DFT results

Task: estimate the DFT-LDA result for a (112̄0) slab of AlBAsSb [R3m] (7.8 Å thick film).
Answer: ionization potential 4.8 eV

Task: estimate the DFT (PBEsol) result for a Bi_Te center (next to 4 Cd) in MgCd₂SeTe₂ [P3m1] (1-in-8 replacement) (remark: doubtful: the moment doesn't fit the electron count, so bands are partly filled on this k-mesh).
Answer: net spin moment of the cell 0.553 μB and largest spin moment on one atom 0.141 μB

Q: What does TPSS give for a Va_Ga× center in ScInGaN₃ [Imm2] (in-plane biaxial strain of -2.4%, (001)-oriented ({001} in the tetragonal setting), supercell size 30 atoms)?
A: The theoretical widest gap near the Fermi level is 0.732 eV and the theoretical gap between filled and empty levels is 0.232 eV.

Task: estimate the PET-OMat-S (machine-learned potential) result for a (111) slab of antifluorite K₂Se (4.3 Å thick film).
Answer: surface energy 0.2 J/m²

Task: estimate the MACE-MPA-0 (machine-learned potential) result for MgHfRe2Fe2 [Pm].
Answer: shear modulus (Hill average) 68.19 GPa, Young's modulus (Hill average) 179.8 GPa, Poisson's ratio (Hill average) 0.319, longitudinal speed of sound in a polycrystal 4.569 km/s, transverse speed of sound in a polycrystal 2.358 km/s and elastic Debye temperature 315.2 K

Task: estimate the DFT (PBE) result for a (100) slab of Co₂ZrSi₂ [I4/mmm] (7.4 Å thick film) (remark: doubtful: it includes the strain energy of another functional's geometry).
Answer: surface energy 2.6 J/m²

Q: What does PBE+D3(BJ) give for a Nb_Zr center in ZrSnS₄ [P3̄m1] (x_Nb = 25%)?
A: The theoretical widest gap near the Fermi level is 0.245 eV and the theoretical gap between filled and empty levels is 0.000 eV.

Q: What does DFT (PBE) give for a (010) slab of VPtNi [Imm2] (9.1 Å thick film)?
A: The mean distance to the nearest neighbour is 2.526 Å, the distance between the film's outermost nuclei is 7.353 Å and the shortest distance between two atoms is 2.472 Å.

Task: estimate the HSE06@PBE result for a (111) slab of Mg₂OsH₆ [Fm3̄m] (11.5 Å thick film).
Answer: theoretical smallest direct gap 4.561 eV

Task: estimate the DFT (PBE) result for Ag₂AlInTe₄ [C2].
Answer: mean electron effective mass 0.06 electron masses

Task: estimate the rSCAN result for a (100) slab of Te₅Se [P2] (11.6 Å thick film) (remark: doubtful: it includes the strain energy of another functional's geometry).
Answer: surface energy 0.4 J/m²

Q: What does DFT (PBEsol) give for a Sn_Pt× center in fluorite-type PtSn₂ (24-atom cell, Sn-rich growth conditions) (remark: doubtful: it includes the strain energy of another functional's geometry)?
A: The formation energy is 0.8 eV.

Task: estimate the DFT-LDA result for a Va_Zr× center (site 2 of 2) in HfZr₃O₈ [Amm2] (24 atoms/cell).
Answer: theoretical widest gap near the Fermi level 3.327 eV and theoretical gap between filled and empty levels 0.000 eV

Task: estimate the DFT (PBEsol) result for a Va_O× center (site 4 of 4) in Mg₅Cd₂O₇ [C2/m] (42 atoms/cell).
Answer: mean outward shift of the defect site's first shell of neighbours -0.078 Å and largest shift of a host atom 0.731 Å

Q: What does DFT (PBE) give for the (11-20) surface of TiBi2AlO6 [R-3] (8.3 Å film)?
A: The work function is 4.2 eV.

Q: What does PET-MAD-S 1.6+D3(BJ) (machine-learned potential) give for the (010) surface of GeSiO4 [Cmmm] (9.2 Å film)?
A: The surface energy is 1.6 J/m².

Q: What does hybrid DFT (HSE06) give for a (0001) slab of hexagonal-diamond Ge (film thickness: 10.1 Å, termination: H)?
A: The electron affinity is 4.0 eV.

Q: What does DFT (r2SCAN) give for a (100) slab of InAl₂SbAs₂ [Imm2] (10.5 Å thick film)?
A: The mean distance to the nearest neighbour is 2.514 Å, the distance between the film's outermost nuclei is 9.394 Å and the shortest distance between two atoms is 2.410 Å.

Q: What does DFT (PBEsol) give for ZrTiN₂ [R3̄m]?
A: The density of states within about 0.4 eV of the Fermi level is 0.408 states/eV per atom.

Task: estimate the DFT (PBE) result for MnBi [P6₃/mmc].
Answer: volume 23 Å³ per atom
Measurements on MnBi (P63/mmc) find a volume of 24.50 Å³/atom (diffraction).

Task: estimate the DFT-LDA result for a (101̄0) slab of AgLiCl₂ [R3̄m] (8.6 Å thick film).
Answer: electron affinity 4.3 eV

Task: estimate the DFT-LDA result for a (112̄0) slab of CdHgSTe [R3m] (8.7 Å thick film).
Answer: theoretical smallest direct gap 1.098 eV

Q: What does DFT (PBE) give for a (110) slab of NaLiGaH₂ [I4mm] (6.4 Å thick film)?
A: The work function is 3.4 eV.

Task: estimate the DFT-LDA result for a (010) slab of HfTiN₂ [C2/m] (6.1 Å thick film).
Answer: mean distance to the nearest neighbour 2.037 Å, distance between the film's outermost nuclei 4.525 Å and shortest distance between two atoms 1.953 Å

Task: estimate the BLYP result for a (101) slab of CoNiSi₄ [P4/mmm] (12.3 Å thick film).
Answer: density of states within about 0.2 eV of the Fermi level 0.261 states/eV per atom

Q: What does HSE06@PBE give for a (110) slab of rock-salt AgCl [Fm3̄m] (3.9 Å thick film)?
A: The electron affinity is 4.0 eV.
Experimentally, AgCl (Fm-3m) has an electron affinity of 3 eV.

Task: estimate the PBE0@PBE result for AlBCO [P3m1].
Answer: theoretical smallest direct gap 3.618 eV

Task: estimate the PBE0@PBE result for a (010) slab of BaSeO₃ [P2₁/m] (8.5 Å thick film).
Answer: theoretical smallest direct gap 5.804 eV

Task: estimate the DFT (r2SCAN) result for a Va_W× center in hexagonal WO₃ [P6/mmm] (24 atoms/cell).
Answer: mean outward shift of the defect site's first shell of neighbours -0.212 Å and largest shift of a host atom 0.670 Å

Task: estimate the PW91 result for a (100) slab of HfWTe₈ [P422] (19.4 Å thick film).
Answer: density of states within about 0.2 eV of the Fermi level 0.522 states/eV per atom

Task: estimate the PET-OMAD-S (machine-learned potential) result for the (11-20) surface of InAlPSb [P3m1] (8.5 Å film).
Answer: surface energy 0.4 J/m²

Q: What does MACE-MPA-0 (machine-learned potential) give for TiTaAl₄ [Amm2] (remark: without LO-TO splitting)?
A: The highest zone-center phonon frequency is 343 cm⁻¹.